PbCdSSe [R3m] by PET-OMat-S (machine-learned potential) (remark: without LO-TO splitting) -> highest phonon wavenumber at q = 0 (without LO–TO splitting) 275 cm^-1
Y2Sc2InN5 [R3m] by PET-OMAD-S (machine-learned potential) (remark: without LO-TO splitting) -> highest phonon wavenumber at q = 0 (without LO–TO splitting) 604 cm^-1
Mn2CoPdNi4 [Pmmm] by MACE-MPA-0 (machine-learned potential) (remark: without LO-TO splitting) -> highest phonon wavenumber at q = 0 (without LO–TO splitting) 249 cm^-1
TiO2 [Pnma], +0.75% shear, axes [100] and [001] by GFN1-xTB (tight binding) (remark: doubtful: it relaxed to a cell whose proportions differ from the given one's by over 8%; without LO-TO splitting) -> highest phonon wavenumber at q = 0 (without LO–TO splitting) 818 cm^-1 [measured: unstrained TiO2 (rutile, P42/mnm): highest zone-centre phonon 826 cm⁻¹ (B2g, highest Raman-active mode)]
HgGaS2 [P-6m2] by PBE+D3(BJ) (remark: without LO-TO splitting) -> highest phonon wavenumber at q = 0 (without LO–TO splitting) 277 cm^-1
V6SbN2 [P312] by PET-OMAD-S (machine-learned potential) (remark: without LO-TO splitting) -> highest phonon wavenumber at q = 0 (without LO–TO splitting) 664 cm^-1
TiN by LDA (remark: without LO-TO splitting) -> highest phonon wavenumber at q = 0 (without LO–TO splitting) 549 cm^-1
NaCl, at the lattice parameters of NaBr by r2SCAN+D3(BJ) (remark: without LO-TO splitting) -> highest phonon wavenumber at q = 0 (without LO–TO splitting) 115 cm^-1 [measured: NaCl (Fm-3m): highest zone-centre phonon 164 cm⁻¹ (film, far-infrared transmission)]